{"compound": "SrSnO₃", "space_group": "Pm3̄m, #221", "system": "at a pressure of 20 GPa", "method": "HSE06 hybrid DFT", "calculated bandgap energy [eV]": 4.17, "measured": "SrSnO3 (Pnma) at ambient pressure: band gap 4.1 eV"}
{"compound": "CuGaSTe", "space_group": "I2₁2₁2₁, #24", "system": "(010) biaxial strain, ε = -1.6%", "method": "DFT (PBEsol)", "calculated bandgap energy [eV]": 0.19}
{"compound": "Ga₅P₄Sb", "space_group": "I4̄, #82", "method": "RPBE", "calculated bandgap energy [eV]": 1.51}
{"compound": "Al₅P₂As₃", "space_group": "R3m, #160", "system": "(0001) biaxial strain, ε = -0.5%", "method": "PBE+D3(BJ)", "calculated bandgap energy [eV]": 1.39}
{"compound": "Hf₂Ti₂NbN₅", "space_group": "Imm2, #44", "method": "DFT (PBEsol)", "calculated bandgap energy [eV]": 0.00}
{"compound": "cubic BaTiO₃", "space_group": "Pm3̄m, #221", "method": "GW (G0W0 from LDA)", "calculated bandgap energy [eV]": 3.13, "measured": "band gap 3.41 eV (thermal gap from high-temperature equilibrium conductivity (above 600 C), conductivity minimum vs PO2)"}
{"compound": "InGaNAs", "space_group": "P3m1, #156", "system": "uniaxial strain ∥ [0001]: +1.2%", "method": "DFT (PBEsol)", "calculated bandgap energy [eV]": 0.00}
{"compound": "KMgAs", "space_group": "P6₃mc, #186", "method": "GW (G0W0 from PBE)", "calculated bandgap energy [eV]": 0.99}
{"compound": "Y₃AlN₄", "space_group": "Cmmm, #65", "system": "Immm site ordering, fraction of unlike pairs = 42%", "method": "PBE0@PBE", "calculated bandgap energy [eV]": 2.15}
{"compound": "Pb₃SnTi₂O₉", "space_group": "P4/mmm, #123", "method": "r2SCAN meta-GGA", "calculated bandgap energy [eV]": 2.09}
{"compound": "In₄S₃Se₃", "space_group": "P2/m, #10", "method": "r²SCAN+rVV10", "calculated bandgap energy [eV]": 0.49}
{"compound": "alpha-Si₃N₄", "system": "(0001)-plane biaxial strain: -3%, cell clamped out of plane", "method": "PBE+D2", "calculated bandgap energy [eV]": 5.04, "measured": "unstrained Si3N4 (P31c): optical gap 5.6 eV (powder, diffuse reflectance edge)"}